UO3 in P212121, (100) surface, 10.4 Å film by DFT-PBEsol => calculated smallest direct gap 1.747 eV [expt.: bulk UO3 (P21): band gap 2.17 eV (experimental value quoted from Idriss)]
Au2SrSiSe4 in I222 by PBEsol+D3 => calculated smallest direct gap 1.550 eV
HgCdMg2Se4 in Cm, (010) facet, 6.4 Å film by DFT (LDA) => calculated smallest direct gap 1.675 eV
PbGe2F6 in C2/m, (010) surface, 13.9 Å film by r²SCAN+rVV10 => calculated smallest direct gap 3.838 eV
SrLiP in P6_3/mmc, (11-20) facet, 6.5 Å film by DFT-HSE06 => calculated smallest direct gap 1.124 eV
ZrHfS2Te2 in Cm by HSE06+D3(BJ) => calculated smallest direct gap 0.699 eV
IrRbPoO6 in P312, (11-20) facet, 5.5 Å film by mBEEF => calculated smallest direct gap 0.225 eV
InAgBaP2 in C2/m by r²SCAN+D4 => calculated smallest direct gap 0.523 eV